First-principles data

Y5Ru2O12 in C2/m was studied in HSE06, where its computed band gap equals 2.2 eV.
Within G0W0 with spin-orbit coupling, CdIn4As4Se in R3m is found to have a computed band gap of 0.2 eV.
Zn2InGaAl2Sn2N8 in Pc was studied in HSE06, where its computed band gap equals 2.3 eV.
NdYBI2Br6 in C2 was studied in HSE06 (remark: 4f levels left out), where its computed band gap equals 3.4 eV.
Within HSE06, BaPbS2 in I41/amd is found to have a computed band gap of 2.4 eV.
KMgAs in P4/nmm was studied in HSE06+D3, where its computed band gap equals 2.3 eV.
TiS in Pmmn was studied in HSE06, where its computed band gap equals 0.0 eV.
Rb8OsMo7Sb8O48 in Cm was studied in HSEsol, where its computed band gap equals 1.6 eV.
Na3CuAl4O8 in P1 was studied in HSE06, where its computed band gap equals 3.2 eV.
Ni12Cu2Al13Ge2 in P-3m1 was studied in r²SCAN, where its computed band gap equals 0.0 eV.
Within HSE06, GeSi7 in I-42m is found to have a computed band gap of 1.1 eV.
Within HSE06, EuY7Si7O24(PO4) in P1 is found to have a computed band gap of 2.4 eV.
NaLiBe3O4 in I4/m was studied in HSE06, where its computed band gap equals 7.5 eV.
Within r²SCAN, PdPt5 in P-3m1 is found to have a computed band gap of 0.0 eV.
CaPa2CO4 in R-3m was studied in DD-RSH-CAM with spin-orbit coupling, where its computed band gap equals 2.2 eV.
Ti8TaSi15O47N in P1 was studied in r2SCANh, where its computed band gap equals 4.3 eV.
Within HSE06, InS in I4/mmm is found to have a computed band gap of 0.6 eV. Experiment gives InS (β, orthorhombic, Pnnm) a band gap of 2.07 eV (indirect).
Within HSE06, GdAgHg7Cd3Te4Se8 in P1 is found to have a computed band gap of 0.8 eV.
Within r²SCAN, Ti36Si17BiN18 in P-6m2 is found to have a computed band gap of 0.0 eV.
Within HSE06+D3, MgAl2Se2S2 in R-3m is found to have a computed band gap of 2.0 eV.
Within HSE06+D3, Au3Sb4P8IF48 in P-1 is found to have a computed band gap of 5.2 eV.
Within HSE06, Mg2BeAsBrCl2 in P-3m1 is found to have a computed band gap of 2.0 eV.
Li2CdSiSe4 in I-4 was studied in HSE06, where its computed band gap equals 3.4 eV.
MoSeS in Pmma was studied in HSE06, where its computed band gap equals 1.5 eV. In the lab, MoSeS (P3m1) shows a band gap of 1.96 eV (film, 1 layer, 13 K, scanning tunnelling spectroscopy).